Computed values

formula & space group & case & method & remark & result & lab value \\
\hline
zincblende ZnSe & - & - & LDA & - & VRH Poisson's ratio 0.309; aggregate compressional wave velocity V$_P$ 4.539 km s⁻¹; polycrystalline transverse sound velocity 2.386 km s⁻¹; Debye temperature Θ$_D$ from the average sound velocity 284.2 K & Poisson's ratio = 0.28 (zinc blende), longitudinal speed of sound = 4.58 km/s, transverse speed of sound = 2.46 km/s, Debye temperature = 275 K (low-temperature limit) \\
MgCd2ZnS4 & P3m1 & +1.5% biaxial strain in the (0001) plane, other dimensions held & PBEsol & - & strain energy per atom 3.843 meV per atom; average in-plane normal stress (+ tensile, − compressive) 1.984 GPa & - \\
intermetallic Ru$_9$Pt & P$\bar{6}$m2, no. 187 & at 4.5 gigapascals & PBEsol & - & electronic density of states near the Fermi level (within about 0.2 eV) 0.836 states/eV per atom & - \\
intermetallic IrAl$_5$ & R$\bar{3}$c, no. 167 & -0.8% biaxial strain parallel to (0001) & RPBE & - & electronic density of states near the Fermi level (within about 0.4 eV) 0.407 states/eV per atom; strain energy per atom 1.471 meV per atom; average in-plane normal stress (+ tensile, − compressive) -2.053 GPa & - \\
intermetallic CrFeGa$_2$ & P4/mmm, no. 123 & +1.6% [110] uniaxial strain & PBE & - & lattice parameter a 3.007 angstrom; lattice constant c 5.962 angstrom; density 7.617 g/cm³; average distance from each atom to its closest neighbor 2.549 angstrom; distance from chromium to the closest atom in its first coordination shell 2.661 angstrom; first-shell Cr bond distance (max.) 3.007 angstrom & - \\
ordered Mg$_{0.5}$Zn$_{0.5}$O & R$\bar{3}$m, no. 166 & +2% biaxial strain parallel to (0001) & PBE & doubtful & hole effective mass m$_h$* harmonically averaged over directions 1.504 m0 & - \\
yttrium oxide Y$_2$O$_3$ & P4$_2$/mcm, no. 132 & - & PBE & - & mean atomic volume 16 A^3/atom & Y2O3 (Ia-3): volume = 15.07 Å³/atom (298 K, diffraction) \\
lanthanum bismuth indium oxide LaBiIn$_2$O$_6$ & P$\bar{3}$m1, no. 164 & - & PBEsol0 & - & computed bandgap energy 3.2 eV & - \\
B1 CsCl & - & - & r2SCAN & - & electron effective mass m* 0.41 m0 & - \\
Al3As2Sb & Imm2 & +2% uniaxial strain along [010] & MACE-MPA-0 (machine-learned potential) & - & strain energy per atom 2.575 meV per atom; axial stress under uniaxial loading (tensile positive) 1.619 GPa & - \\
LaYTe6 & - & sheet, +0.75% biaxial strain in its plane & PBE & - & electronic density of states near the Fermi level (within about 0.2 eV) 0.248 states/eV per atom & - \\
B2 RuGa & - & - & PBE & - & mean atomic volume 14 A^3/atom & volume = 13.64 Å³/atom (diffraction) \\
CdMg6Se3Te4 & R3m & - & r2SCAN & - & hole effective mass m$_h$* harmonically averaged over directions 0.415 m0 & - \\
AgGaSeS & I2$_1$2$_1$2$_1$, no. 24 & -1% biaxial strain parallel to (001) & LDA & - & hole effective mass m$_h$* harmonically averaged over directions 0.202 m0; strain energy per atom 0.952 meV per atom; average in-plane normal stress (+ tensile, − compressive) -0.698 GPa & - \\
Ge5SiN8 & Pm & - & PBE & - & mean atomic volume 12 A^3/atom & - \\
α-SnO & P4/nmm, no. 129 & -1.6% biaxial strain parallel to (001) & LDA & - & electronic density of states near the Fermi level (within about 0.2 eV) 0.054 states/eV per atom & - \\